DFT results

Tl5KS3 [Cm, no. 8] / r2SCAN+rVV10 / magnetic moment 0.00 μB per atom
CoRa4O5 [P4/nmm, no. 129] / DFT (r2SCAN) / largest atomic moment 2.39 μB / magnetisation 0.00 T
Ga4Co2Li [I4/mmm, no. 139] / DFT (PBE) / calculated band gap 0.00 eV
ZrFe2Si2 [I4/mmm], no spin / DFT (r2SCAN) / density 6.34 g/cm³ / cohesive energy 5.35 eV/atom / states at Fermi level 0.516 per eV per atom
V2NbFeO8 [P2/m, no. 10] / r2SCAN+U (remark: the magnetic order is undecided) / magnetic moment 0.25 μB per atom
UO [R-3m, no. 166] / DFT (r2SCAN) / magnetic moment 1.07 μB per atom
ordered Ba0.5Sr1.5NbMoO6 [P-4, no. 81] / r2SCAN+rVV10 / formation energy -2.97 eV per atom
HoScS3 [R32] / DFT (r2SCAN) / volume 23.0 Å³ per atom
KYS2O8 [P-3m1, no. 164] / DFT (r2SCAN) / magnetic moment 0.00 μB per atom
VLiN2 [P41212, no. 92] / DFT (r2SCAN) / magnetic moment 0.00 μB per atom
ReCoO4Cl [R3m, no. 160] / DFT (r2SCAN) / density 4.23 g/cm³ / energy above competing phases 45 meV/atom / cohesive energy 5.05 eV/atom
Ta2MgYN4 [Pnnm, no. 58] / DFT (r2SCAN) / formation energy -1.47 eV per atom
NiCaBN [P4/nmm, no. 129] / DFT (PBE) / formation energy -0.87 eV per atom
Fe2Fr7Cl11 [C2/m, no. 12] / r2SCAN+U+rVV10 / magnetic moment 0.00 μB per atom
ZnCu2SiSe4 [I-42m, no. 121] / r2SCAN+rVV10 / volume 20.8 Å³ per atom
tetragonal YLiO2 [I41/amd, no. 141] / DFT (r2SCAN) / volume 12.8 Å³ per atom; vs expt.: YLiO2 (P21/c): volume = 12.87 Å³/atom (diffraction)
CoKO2 [P21, no. 4] / r2SCAN+U / calculated band gap 1.42 eV
NiNa3H5 [P4/nmm, no. 129] / DFT (PBE) / magnetic moment 0.00 μB per atom
CrSrHO2 [C2221, no. 20] / DFT (PBE) / magnetic moment 0.00 μB per atom
Cu2La7Ca2Sb9 [P-3, no. 147] / DFT (PBE) / volume 32.0 Å³ per atom
MnCoZnO3 [Cc, no. 9] / DFT (r2SCAN) (remark: the magnetic order is undecided) / magnetic moment 0.33 μB per atom
CrScRbF6 [P4mm, no. 99] / r2SCAN+U / largest atomic moment 3.15 μB / magnetisation 0.00 T / lead of parallel spins over the best other order -4 meV per magnetic atom
t-ZrO2 / DFT (PBE) / formation energy -3.38 eV per atom; vs expt.: ZrO2 (phase not stated): formation enthalpy = -1090 kJ/mol (298 K)
YScFe4 [F-43m] / DFT (r2SCAN) / magnetic moment 1.19 μB per atom